Calculations on cubic K2SnBr6 in Fm-3m (at 2 GPa) with DFT (r2SCAN) (remark: doubtful) yield a m$_{h}$* (harmonic average over directions) of 0.952 m0.

With SevenNet-0 (machine-learned potential), we obtain for aluminum(III) oxide in R-3 a VRH shear modulus G of 119.0 GPa, a modulus of elasticity (Hill average) of 294.4 GPa, an elastic constant C$_{11}$ of 424.7 GPa, an elastic constant C$_{12}$ of 133.6 GPa, an elastic constant C$_{13}$ of 69.80 GPa and an elastic constant C$_{33}$ of 318.5 GPa. Experiment gives Al2O3 (R-3c) a shear modulus of 165.3 GPa. Experiment gives Al2O3 (phase not stated) a Young's modulus of 370 GPa (ceramic).

With MACE-MPA-0 (machine-learned potential), we obtain for ThSbTe in P4/nmm (+1.5% (001) biaxial strain, out-of-plane dimension fixed) a strain energy of 7.871 meV per atom and an average in-plane stress (tensile positive) of 2.702 GPa.

With rev-vdW-DF2, we obtain for orthorhombic GeS in Pnma (+3.6% biaxial strain in the (100) plane) a lowest zone-center optical phonon frequency (negative if imaginary) of 50.83 1/cm.